When VGaCl3 [#161] is calculated with r2SCAN+rVV10, the CB to CB+1 separation ΔE at the CBM k-point is 0.32 eV, the minimum energy spacing between the highest and second-highest valence bands near the band edge is 0.01 eV, the mh* along the lightest direction is 6.41 m₀, the maximum eigenvalue of the hole effective-mass tensor is 8.89 m₀, the splitting between the spin-up and spin-down valence band maxima is 0.00 eV and the splitting between the top two valence bands at the VBM is 0.05 eV.
When Mg2C3 [Pnnm] is calculated with DFT (r2SCAN), the CB to CB+1 separation ΔE at the CBM k-point is 0.04 eV, the minimum energy spacing between the highest and second-highest valence bands near the band edge is 0.00 eV, the mh* along the lightest direction is 0.55 m₀, the maximum eigenvalue of the hole effective-mass tensor is 15.22 m₀, the splitting between the spin-up and spin-down valence band maxima is 0.00 eV and the splitting between the top two valence bands at the VBM is 0.22 eV.
We ran DFT (r2SCAN) on Sr2BaAs2S6 [#9] and found that its CB to CB+1 separation ΔE at the CBM k-point is 0.29 eV, its minimum energy spacing between the highest and second-highest valence bands near the band edge is 0.00 eV, its mh* along the lightest direction is 1.90 m₀, its maximum eigenvalue of the hole effective-mass tensor is 4.48 m₀, its splitting between the spin-up and spin-down valence band maxima is 0.00 eV and its splitting between the top two valence bands at the VBM is 0.16 eV.
When gallium selenide [#187] is calculated with DFT (r2SCAN), the CB to CB+1 separation ΔE at the CBM k-point is 0.94 eV, the minimum energy spacing between the highest and second-highest valence bands near the band edge is 1.09 eV, the mh* along the lightest direction is 0.14 m₀, the maximum eigenvalue of the hole effective-mass tensor is 1.38 m₀, the splitting between the spin-up and spin-down valence band maxima is 0.00 eV and the splitting between the top two valence bands at the VBM is 1.28 eV. Experiment gives it a hole mass of 1.1 m_e (epsilon (AB stacking), in the basal plane, 85 K, ARPES).
When Cs2AgScF6 [Fm-3m] is calculated with r2SCAN+rVV10, the CB to CB+1 separation ΔE at the CBM k-point is 1.11 eV, the minimum energy spacing between the highest and second-highest valence bands near the band edge is 0.00 eV, the mh* along the lightest direction is 4.41 m₀, the maximum eigenvalue of the hole effective-mass tensor is 4.41 m₀, the splitting between the spin-up and spin-down valence band maxima is 0.00 eV and the splitting between the top two valence bands at the VBM is 0.00 eV.
When Mg2BiLi3O6 [#70] is calculated with r2SCAN+rVV10, the CB to CB+1 separation ΔE at the CBM k-point is 0.78 eV, the minimum energy spacing between the highest and second-highest valence bands near the band edge is 0.00 eV, the mh* along the lightest direction is 1.37 m₀, the maximum eigenvalue of the hole effective-mass tensor is 10.35 m₀, the splitting between the spin-up and spin-down valence band maxima is 0.00 eV and the splitting between the top two valence bands at the VBM is 0.12 eV.
When wurtzite BeTe [P63mc] is calculated with r2SCAN+rVV10, the CB to CB+1 separation ΔE at the CBM k-point is 1.67 eV, the minimum energy spacing between the highest and second-highest valence bands near the band edge is 0.00 eV, the mh* along the lightest direction is 0.52 m₀, the maximum eigenvalue of the hole effective-mass tensor is 0.84 m₀, the splitting between the spin-up and spin-down valence band maxima is 0.00 eV and the splitting between the top two valence bands at the VBM is 0.00 eV.
When Ge2SiO6 [#136] is calculated with DFT (r2SCAN), the CB to CB+1 separation ΔE at the CBM k-point is 2.19 eV, the minimum energy spacing between the highest and second-highest valence bands near the band edge is 0.52 eV, the mh* along the lightest direction is 1.20 m₀, the maximum eigenvalue of the hole effective-mass tensor is 1.87 m₀, the splitting between the spin-up and spin-down valence band maxima is 0.00 eV and the splitting between the top two valence bands at the VBM is 0.84 eV.
When Al2CuLiS4 [#82] is calculated with DFT (r2SCAN), the CB to CB+1 separation ΔE at the CBM k-point is 0.32 eV, the minimum energy spacing between the highest and second-highest valence bands near the band edge is 0.00 eV, the mh* along the lightest direction is 5.01 m₀, the maximum eigenvalue of the hole effective-mass tensor is 8.91 m₀, the splitting between the spin-up and spin-down valence band maxima is 0.00 eV and the splitting between the top two valence bands at the VBM is 0.08 eV.
When lithium thiogallate [#156] is calculated with DFT (r2SCAN), the CB to CB+1 separation ΔE at the CBM k-point is 4.04 eV, the minimum energy spacing between the highest and second-highest valence bands near the band edge is 0.00 eV, the mh* along the lightest direction is 1.23 m₀, the splitting between the spin-up and spin-down valence band maxima is 0.00 eV and the splitting between the top two valence bands at the VBM is 0.00 eV.
When Ba7S3F8 [#166] is calculated with r2SCAN+rVV10, the CB to CB+1 separation ΔE at the CBM k-point is 0.23 eV, the minimum energy spacing between the highest and second-highest valence bands near the band edge is 0.00 eV, the mh* along the lightest direction is 3.58 m₀, the splitting between the spin-up and spin-down valence band maxima is 0.00 eV and the splitting between the top two valence bands at the VBM is 0.00 eV.
When TlIn3(BO3)4 [R-3c] is calculated with r2SCAN+rVV10, the CB to CB+1 separation ΔE at the CBM k-point is 1.58 eV, the minimum energy spacing between the highest and second-highest valence bands near the band edge is 0.00 eV, the mh* along the lightest direction is 1.81 m₀, the maximum eigenvalue of the hole effective-mass tensor is 3.87 m₀, the splitting between the spin-up and spin-down valence band maxima is 0.00 eV and the splitting between the top two valence bands at the VBM is 0.00 eV.
When Al3GaGe4As4O24 [#25] is calculated with r2SCAN+rVV10, the CB to CB+1 separation ΔE at the CBM k-point is 1.61 eV, the minimum energy spacing between the highest and second-highest valence bands near the band edge is 0.50 eV, the mh* along the lightest direction is 1.25 m₀, the maximum eigenvalue of the hole effective-mass tensor is 1.88 m₀, the splitting between the spin-up and spin-down valence band maxima is 0.00 eV and the splitting between the top two valence bands at the VBM is 0.79 eV.
We ran DFT (r2SCAN) on In2Ba6O9 [#87] and found that its CB to CB+1 separation ΔE at the CBM k-point is 1.24 eV, its minimum energy spacing between the highest and second-highest valence bands near the band edge is 0.00 eV, its mh* along the lightest direction is 3.18 m₀, its maximum eigenvalue of the hole effective-mass tensor is 3.27 m₀, its splitting between the spin-up and spin-down valence band maxima is 0.00 eV and its splitting between the top two valence bands at the VBM is 0.00 eV.
We ran DFT (r2SCAN) on ZnMg26S27 [#216] and found that its CB to CB+1 separation ΔE at the CBM k-point is 1.01 eV, its minimum energy spacing between the highest and second-highest valence bands near the band edge is 0.00 eV, its mh* along the lightest direction is 2.14 m₀, its maximum eigenvalue of the hole effective-mass tensor is 2.14 m₀, its splitting between the spin-up and spin-down valence band maxima is 0.00 eV and its splitting between the top two valence bands at the VBM is 0.00 eV.
When Cs2AgCl3 [Pnma] is calculated with r2SCAN+rVV10, the CB to CB+1 separation ΔE at the CBM k-point is 0.71 eV, the minimum energy spacing between the highest and second-highest valence bands near the band edge is 0.00 eV, the mh* along the lightest direction is 2.86 m₀, the maximum eigenvalue of the hole effective-mass tensor is 27.93 m₀, the splitting between the spin-up and spin-down valence band maxima is 0.00 eV and the splitting between the top two valence bands at the VBM is 0.05 eV.